NdFeO3 (neodymium ferrite) (space group Pnma), on the r2SCAN+U structure
functional: LC-ωPBE
remark: 4f levels left out
calculated least direct gap: 8.88 eV
lab value: optical gap 2.06 eV (orthorhombic)

diopside (calcium magnesium disilicate) (space group C2/c)
functional: PET-MAD, Reuss's bound at 300 K, on a structure that the potential relaxed and DFT didn't
bulk modulus: 99 GPa
lab value: bulk modulus 113.5 GPa (clinopyroxene, 298 K)

BaMn2Sb2 (space group I4/mmm)
functional: vdW-DF-cx
formation energy: -0.41 eV per atom

β-sodium disulphide
functional: PBEsol
lattice constant a: 4.459 Å
lattice constant c: 10.064 Å
lab value: a = 4.494, c = 10.228 Å (X-ray rotation and powder photographs)

ScNi2 (space group Fd-3m)
functional: r²SCAN0
magnetic moment: 0.02 μB per atom

spinel zinc cobaltite
functional: r2SCAN
lattice constant a: 8.073 Å
lab value: a = 8.047 Å (spinel)

awaruite (FeNi3)
functional: optB88-vdW
volume: 11.1 Å³ per atom
lab value: volume 11.14 Å³/atom (diffraction)

Ni2HfGa (space group Fm-3m)
functional: r²SCANh
lattice constant a: 6.014 Å
lab value: a = 6.045 Å (diffraction)

AuCu3-type LuPd3
functional: MS2
formation energy: -0.86 eV per atom

perovskite samarium orthochromite
functional: revTPSS
remark: in its own antiferromagnetic order; 4f moments left out
magnetic moment: 0.00 μB per atom

Ti3GeC2 MAX phase
functional: r²SCAN0
remark: without LO-TO splitting
highest zone-center phonon: 712 cm⁻¹
lab value: highest zone-centre phonon 664 cm⁻¹ (highest Raman-active mode, A1g, Raman spectroscopy)

TiNiSb (space group F-43m)
functional: vdW-DF2
spin moment of Ti: 0.00 μB